Simulation summary

According to HSE06 hybrid DFT, InGaAlP3 in Imm2 (same cell size and shape as InGaAlAs3) has a computed energy band gap of 1.41 eV. At the RPBE+SOC level, LaYO3 (lanthanum yttrium oxide) in P-3m1 shows a computed energy band gap of 3.60 eV. When Ga2AlN3 (alloy, P63mc) is measured, the band gap is 4.09 eV (film, photoluminescence peak). According to GLLB-SC, Ga2AlN3 in P3m1 (+3% biaxial strain in the (0001) plane) has a computed energy band gap of 3.25 eV. When unstrained Mg3As2 (cubic, Ia-3) is measured, the band gap is 2.6 eV. At the DFT (PBE) level, β-Mg3As2 in P-3m1 (+2% biaxial strain in the (10-10) plane) shows a computed energy band gap of 0.82 eV. According to r2SCAN meta-GGA, NaBiSe2 in Imma (remark: doubtful: so small a gap may close between the k-points) has a computed energy band gap of 0.02 eV. At the DFT-LDA level, B1 zirconium carbide (+4.5% [001] uniaxial strain, lateral dimensions fixed) shows a computed energy band gap of 0.00 eV. At the DFT-LDA level, Cu3Co in Imm2 shows a computed energy band gap of 0.00 eV. At the LDA (VWN) level, Ga3N2As in I-4m2 shows a computed energy band gap of 0.00 eV.